Calculated properties

We ran PET-OMat-S (machine-learned potential) on PdCo2Ni (P4/mmm) and found that its lowest zone-center optical phonon frequency (negative if imaginary) is 118.0 cm-1. When ZnGeN₂ (R3m) ((0001)-plane biaxial strain: -0.8%) is calculated with PBEsol0, the theoretical bandgap energy is 1.24 eV. As measured, unstrained ZnGeN2 (Pna21) has a band gap of 3.4 eV (direct). We ran DFT-PBE on HfGeO4 (P-4m2) and found that its atomic volume is 10.8 Å³ per atom. In the lab, HfGeO4 (I41/a) shows a volume of 10.34 Å³/atom (diffraction). When As₂Sb₂SeTe₅ (R3m) is calculated with optB88-vdW, the theoretical bandgap energy is 0.18 eV. We ran DFT-PBEsol on NiCoFe₂ (P4/mmm) and found that its magnetic moment is 1.78 Bohr magnetons per atom. When HfAl₂PbO₆ (P4/mmm) (at 6 GPa) is calculated with mBJ, the effective mass of electrons is 0.63 mₑ. When Ge3SnO8 (C2/m) is calculated with rigid-ion Morse (force field), the atomic volume is 10.0 Å³ per atom. When BiPbAu₄ (F-43m) ((001)-plane biaxial strain: -0.8%) is calculated with MACE-MPA-0 (machine-learned potential), the atomic volume is 22.4 Å³ per atom. When MgZn2-type Mg₂Ba is calculated with DFT (LDA) (remark: without LO-TO splitting), the highest phonon wavenumber at q = 0 (without LO–TO splitting) is 233 cm-1. When MoTeO₆ (Pmn2₁) is calculated with LAK (remark: doubtful), the density of states within about 0.4 eV of the Fermi energy is 0.140 states/eV per atom. We ran MACE-MPA-0 (machine-learned potential) on GaIn₃Cu₄O₈ (P-3m1) ((0001)-plane biaxial strain: +1.5%) and found that its atomic volume is 13.9 Å³ per atom. We ran PBEsol0 on SnGeSe₂ (P4mm) and found that its theoretical bandgap energy is 0.97 eV. When CoMnB (Pnma) is calculated with DFT-PBEsol (remark: not the ground state), the atomic volume is 8.6 Å³ per atom. We ran vdW-DF2 on CoRh (R-3m) and found that its magnetic moment is 1.13 Bohr magnetons per atom. When HfAl₂SnO₆ (P4/mmm) (at 6 GPa) is calculated with PET-MAD-S 1.6 (machine-learned potential), the atomic volume is 9.7 Å³ per atom. We ran PBE+D3(BJ) on B₂NP (Cm) (uniaxial [001] strain of +2.4%) and found that its lattice constant a is 5.730 Å, its unit cell dimension b is 2.743 Å, its c-axis lattice parameter is 5.075 Å, its density ρ is 2.857 g/cc, its mean NN distance is 1.618 Å and its distance from nitrogen to the closest atom in its first coordination shell is 1.513 Å. When RuFeCr₂N (P4/mmm) (at 1.5 GPa) is calculated with DFT-PBEsol, the lattice constant a is 3.759 Å, the c-axis lattice parameter is 3.663 Å, the density ρ is 8.820 g/cc, the mean NN distance is 2.009 Å, the distance from nitrogen to the closest atom in its first coordination shell is 1.832 Å and the first-shell N bond distance (max.) is 1.879 Å. When alpha-CsPbI3 (Pm-3m) is calculated with AM05, the effective mass of electrons is 0.17 mₑ. We ran r²SCAN+D3(BJ) on SnIn₄Ag₅ (Cm) (under biaxial strain of +2% in the (010) plane, other dimensions fixed) and found that its density of states within about 0.2 eV of the Fermi energy is 0.330 states/eV per atom. We ran AM05 on SnGe₄Te₅ (Cm) and found that its effective mass of electrons is 0.23 mₑ. When L12 Ag₃Mg is calculated with DFT-PBEsol, the density of states within about 0.2 eV of the Fermi energy is 0.283 states/eV per atom and the ⟨v_F⟩ is 12.68 10⁵ m/s. We ran DFT (r2SCAN) on Cd₄Se₃Te (P3m1) (uniaxial [0001] strain of +1.5%) and found that its lattice constant a is 4.394 Å, its c-axis lattice parameter is 14.62 Å, its density ρ is 5.528 g/cc, its mean NN distance is 2.687 Å, its distance from selenium to the closest atom in its first coordination shell is 2.663 Å and its first-shell Se bond distance (max.) is 2.683 Å. When La₃Si₂N₃O₄ (I-4m2) is calculated with SevenNet-0 (machine-learned potential), the bulk modulus B_0 is 177 GPa. We ran hybrid DFT (HSE06) on Ti₂CO₂ (I-4m2) (uniaxial [100] strain of +1%) and found that its theoretical bandgap energy is 1.85 eV. When Mo₃TiCN₃ (P3m1) ((11-20)-plane biaxial strain: -2.25%) is calculated with DFT-PBE, the atomic volume is 9.9 Å³ per atom. When Bi₂NbTa (Imm2) is calculated with DFT (LDA), the E_f is 0.44 eV/atom. When TiNb2MoN4 (P3m1) is calculated with PET-MAD-S 1.6 (machine-learned potential), the C44 is 198.9 GPa, the Poisson's ratio (Voigt–Reuss–Hill average) is 0.209, the v_L (polycrystal) is 8.002 km s⁻¹, the aggregate shear-wave velocity V_S is 4.854 km s⁻¹ and the elastic-constant Debye temperature T_D is 732.2 K. When GeSiO4 (C2) (at 12 GPa) is calculated with DFT (LDA), the atomic volume is 11.2 Å³ per atom. When AlGa₂InP₄ (Pm) is calculated with DFT-PBE, the density ρ is 3.791 g/cc, the mean NN distance is 2.404 Å, the lattice constant a is 6.878 Å, the unit cell dimension b is 3.972 Å, the c-axis lattice parameter is 6.888 Å and the cell angle beta (conventional cell) is 109.4 deg. We ran r²SCAN+D3(BJ) on AlGa₃Sb₄ (R3m) (uniaxial [0001] strain of +2%) and found that its elastic strain energy is 3.501 meV/atom and its uniaxial stress σ (positive in tension) is 2.067 GPa. We ran revPBE on MgOsYLu (F-43m) (uniaxial [110] strain of -0.8%) and found that its density of states within about 0.2 eV of the Fermi energy is 0.600 states/eV per atom and its ⟨v_F⟩ is 4.538 10⁵ m/s. When Hf₄S₅Se₂Te (Cm) is calculated with PET-OMat-S (machine-learned potential), the lowest zone-center optical phonon frequency (negative if imaginary) is 45.41 cm-1.